Task: estimate the r²SCAN+rVV10 result for C₂H₇GdO₈S [P1̄, no. 2].
Answer: mean Bader basin volume (Gd) 13.8 Å³, mean Bader basin volume (H) 3.1 Å³, mean Bader basin volume (C) 7.4 Å³, mean Bader basin volume (O) 14.7 Å³ and mean Bader basin volume (S) 3.4 Å³

Q: What does r²SCAN+rVV10 give for NaCl-type TmBi (remark: metallic, and in good metals electrons carry most of the heat)?
A: The electronic thermal conductivity by Wiedemann Franz at 300 K (r2SCAN) is 28 W/(m K), the bulk over shear modulus is 1.57, the longitudinal sound speed is 3.34 km/s, the transverse sound speed is 1.96 km/s, the mean sound speed is 2.18 km/s, the Debye temperature is 209 K and the minimum lattice thermal conductivity is 0.42 W/(m K).

Task: estimate the r2SCAN result for ZnSnF4 [P-1].
Answer: electron density of states mass 0.73 m_e, effective density of conduction states at 300 K 1.6e+19 per cm³, distance to the next conduction band 0.62 eV, hole mass 1.6 m_e, hole density of states mass 2.7 m_e and effective density of valence states at 300 K 1.1e+20 per cm³

Task: estimate the r²SCAN+rVV10 result for C₆H₂₀Cl₂N₄O₄S [C2/c, no. 15].
Answer: volume 8.9 Å³/atom
In the lab, it shows a volume of 9.13 Å³/atom (110 K, diffraction).